Simulation summary

In experiments on BN (hexagonal layered, P63/mmc), the smallest direct gap is 6.36 eV (film, 300 K, photocurrent excitation spectroscopy).
Q: What does r²SCAN+rVV10 give for h-boron nitride (+2.4% biaxial strain in (0001), no Poisson relaxation)?
A: The calculated lowest direct band-gap energy E_dir is 4.986 eV.

Task: estimate the PBEsol result for CaMgPtGaO₆ [R3].
Answer: polycrystalline transverse sound velocity 3.145 km/s and θ_D^el 474.2 K

Q: What does PBEsol give for In₃PS₃ [Cm] (remark: without LO-TO splitting)?
A: The highest Γ-point phonon frequency is 348 cm-1.

Q: What does PBEsol give for Ga₂BN₂As [Imm2]?
A: The volume is 12 Å³ per atom.

Q: What does r²SCAN give for InNiF₆ [R3̄] (-1.5% [0001] uniaxial strain) (remark: without LO-TO splitting)?
A: The highest Γ-point phonon frequency is 601 cm-1.

Q: What does TASK give for Ba₂TiSnS₆ [R3̄]?
A: The calculated VBM–CBM gap is 0.8 eV.

Q: What does r²SCAN give for PtAu₃ [Pmm2]?
A: The N(E) within ~0.2 eV of E_F is 0.390 states/eV per atom, the average band velocity magnitude at E_F is 8.157 10⁵ m/s, the orientationally averaged unscreened plasma frequency is 6.733 eV and the ρ × λ (directional average) is 9.907 10⁻¹⁶ Ω m².

Measurements on unstrained C (Fd-3m) find a volume of 5.67 Å³/atom (303 K, diffraction).
Q: What does AIREBO (force field) give for cubic diamond (carbon) (+1.2% [111] uniaxial strain)?
A: The volume is 6 Å³ per atom.

Task: estimate the PBEsol result for MgZn₃S₂Se₂ [R3̄m].
Answer: E_f -0.7 eV atom⁻¹

Task: estimate the PBEsol result for MgSnCu3Ag [R3m].
Answer: N(E) within ~0.2 eV of E_F 0.158 states/eV per atom, G_VRH 50.46 GPa, polycrystalline Young's modulus (Hill) 131.0 GPa, C11 182.1 GPa, C12 73.63 GPa and C13 71.40 GPa

Task: estimate the r²SCAN result for ZnAlPO [Pca2₁].
Answer: directionally averaged hole effective mass (harmonic mean) 0.798 m_0 and highest Gamma-point phonon wavenumber of the calculated cell 641.8 cm-1

Experimentally, RuO2 (P42/mnm) has a formation enthalpy of -72 kcal/mol (298 K).
Task: estimate the HSE06 result for rutile-type ruthenia (remark: doubtful: it includes the strain energy of another functional's geometry).
Answer: E_f -1.0 eV atom⁻¹

Task: estimate the r²SCAN result for β-zinc molybdenum oxide (+1.5% [001] uniaxial strain).
Answer: minimum optical phonon frequency ω_min at the Γ point (imaginary modes negative) 87.76 cm-1

Task: estimate the PBEsol result for Na₂CuAsSe₄ [I4̄2m].
Answer: minimum optical phonon frequency ω_min at the Γ point (imaginary modes negative) 48.43 cm-1

Task: estimate the TPSS result for Zn₃PbTe₄ [P4̄3m].
Answer: energy of mixing ΔE_mix (reference states: ZnTe and PbTe, both in space group F4̄3m) 87.62 meV/atom

Task: estimate the PBEsol result for InGaAl2P4 [R3m].
Answer: cell parameter a 3.933 angstrom, unit-cell edge length c 38.59 angstrom, density 3.491 g/cm³ and mean distance to the closest neighbouring atom 2.379 angstrom

Task: estimate the vdW-DF-cx result for Ti2Nb2SeS [Imma] (remark: doubtful: it includes the strain energy of another functional's geometry).
Answer: E_f -0.9 eV atom⁻¹

Task: estimate the LAK result for InAl4P5 [I-4].
Answer: calculated VBM–CBM gap 2.5 eV

Measurements on unstrained ZnS (F-43m) find a highest zone-centre phonon of 276.9 cm⁻¹ (inelastic neutron scattering at room temperature).
Q: What does PBEsol give for ZnS [P3m1] (+2% biaxial strain in the (11-20) plane) (remark: without LO-TO splitting)?
A: The highest Γ-point phonon frequency is 328 cm-1.

Q: What does r²SCAN give for ullmannite-type IrBiTe?
A: The E_f is -0.3 eV atom⁻¹.

Q: What does LDA give for Ca2ScO3 [Immm]?
A: The N(E) within ~0.2 eV of E_F is 0.271 states/eV per atom.

Task: estimate the SevenNet-l3i5 (machine-learned potential) result for ScNiC₂ [Amm2].
Answer: G_VRH 64.54 GPa, polycrystalline Young's modulus (Hill) 171.2 GPa, polycrystalline Poisson's ratio ν (Hill average) 0.326, longitudinal wave speed c_L in a polycrystal 7.112 km/s, polycrystalline transverse sound velocity 3.611 km/s and θ_D^el 546.6 K

Task: estimate the HSEsol result for Ti₃Zn₂Ga [P4/mmm].
Answer: minimum optical phonon frequency ω_min at the Γ point (imaginary modes negative) 107.8 cm-1

Q: What does PET-OMAD-S (machine-learned potential) give for TaRu2In [Fm-3m]?
A: The E_f is -0.3 eV atom⁻¹.

Q: What does PBEsol give for Zr₂CO [R3̄m] (-1% [0001] uniaxial strain)?
A: The basal-plane resistivity scaling figure of merit (ρ_0λ) is 8.959 10⁻¹⁶ Ω m², the out-of-plane (c-axis) ρλ product is 21.62 10⁻¹⁶ Ω m², the energy relative to the unstrained structure is 0.929 meV/atom and the uniaxial tensile stress (negative in compression) is -2.414 GPa.

Q: What does PBEsol give for Pb₂HfTiO₆ [Cm]?
A: The volume is 14 Å³ per atom.

Q: What does PET-MAD-S 1.6 (machine-learned potential) give for HfZrVN₃ [P6̄m2]?
A: The B_0 is 267 GPa.

Task: estimate the PET-MAD-S 1.6 (machine-learned potential) result for Li₅Br₄F [R3̄m].
Answer: volume 18 Å³ per atom

Q: What does N12 give for Cu₂Ga₂STe₃ [C2] ((001) biaxial strain, ε = -1%)?
A: The energy relative to the unstrained structure is 1.679 meV/atom and the average in-plane normal stress (+ tensile, − compressive) is -0.964 GPa.

Task: estimate the MACE-MPA-0 (machine-learned potential) result for Sr2AgIn3 [Cm].
Answer: minimum optical phonon frequency ω_min at the Γ point (imaginary modes negative) 45.75 cm-1

Q: What does PET-MAD-S 1.6 (machine-learned potential) give for Cs4SnPb3Sb4 [P3m1]?
A: The volume is 43 Å³ per atom.

Q: What does PBEsol give for Zn₂Si₂P₃As [C2] (remark: doubtful)?
A: The ε_s is 13.